Computed values

[r²SCAN] Ga3NiBa (I4mm, #107): average volume per atom = 20.7 Å³ per atom
[PBEsol] Cd4SeS3 (P-43m, #215): average volume per atom = 25.6 Å³ per atom
[PBEsol] Sc3Sb2S (P-3m1, #164): average volume per atom = 21.8 Å³ per atom
[HISS] Pd4Pt2TiZr (P4/mmm, #123): average volume per atom = 15.3 Å³ per atom
[r²SCAN] HgCd3Se3S (Amm2, #38): average volume per atom = 28.2 Å³ per atom
[MACE-MPA-0 (machine-learned potential)] Ca6Ba (R-3, #148): average volume per atom = 44.6 Å³ per atom
[PET-OMat-S (machine-learned potential)] Cu2FeAlO4 (P-3m1): average volume per atom = 10.4 Å³ per atom
[HSE06] 2H-silicon carbide (P63mc, #186): average volume per atom = 10.3 Å³ per atom; vs lab value: volume 10.34 Å³/atom (diffraction)
[HSE06] Al2AgCo (Cmme, #67): average volume per atom = 13.7 Å³ per atom
[r²SCAN] LiK5SbAs (R3m, #160): average volume per atom = 35.0 Å³ per atom
[MACE-MPA-0 (machine-learned potential)] Hg2NaRbBr6 (R-3, #148): average volume per atom = 39.5 Å³ per atom
[PET-MAD-S 1.6 (machine-learned potential)] CsAsS3 (Immm, #71): average volume per atom = 32.2 Å³ per atom
[r2SCAN+D3(BJ)-ATM] Ga3In2N3As2 (Cm, #8): average volume per atom = 16.7 Å³ per atom
[SevenNet-0 (machine-learned potential)] Ag2HgSnSe4 (Pmn21): average volume per atom = 29.2 Å³ per atom; vs lab value: volume 27.13 Å³/atom (diffraction)
[SevenNet-l3i5 (machine-learned potential)] CuAuF6 (C2, #5): average volume per atom = 13.0 Å³ per atom
[PBEsol] WMoY5S12 (C2, #5): average volume per atom = 22.0 Å³ per atom